We ran GGA-PBE on Ag3CuNi2Sn2 in P-4m2, no. 115 (uniaxial [100] strain of +1.6%, laterally clamped) and found that its electronic density of states near the Fermi level (within about 0.2 eV) is 0.461 states/eV per atom, its elastic strain energy is 2.057 meV/atom and its σ (uniaxial, tension positive) is 2.362 GPa. When Sr2OI2 in Cmmm is calculated with GGA-PBE, the average volume per atom is 31.8 A^3/atom. Experimentally, Sr2OI2 (Ibam) has a volume of 31.09 Å³/atom (173 K, diffraction).